{"compound": "AgK5Se3", "space_group": "P-62m", "system": "biaxially strained by -1.5% in the (0001) plane", "method": "GGA-PBEsol", "average volume per atom [Å3/atom]": 34.6}
{"compound": "Ga2CS", "space_group": "R3m", "method": "GGA-PBE", "average volume per atom [Å3/atom]": 16.6}
{"compound": "CuCl", "space_group": "I4_1/amd", "system": "uniaxially strained by +2.4% along [100]", "method": "GGA-PBE", "average volume per atom [Å3/atom]": 23.6, "measured": "unstrained CuCl (P63mc): volume = 21.25 Å³/atom (diffraction)"}
{"compound": "Ga3InN3As", "space_group": "P3m1", "system": "uniaxially strained by -1.2% along [0001]", "method": "GGA-PBEsol", "average volume per atom [Å3/atom]": 14.8}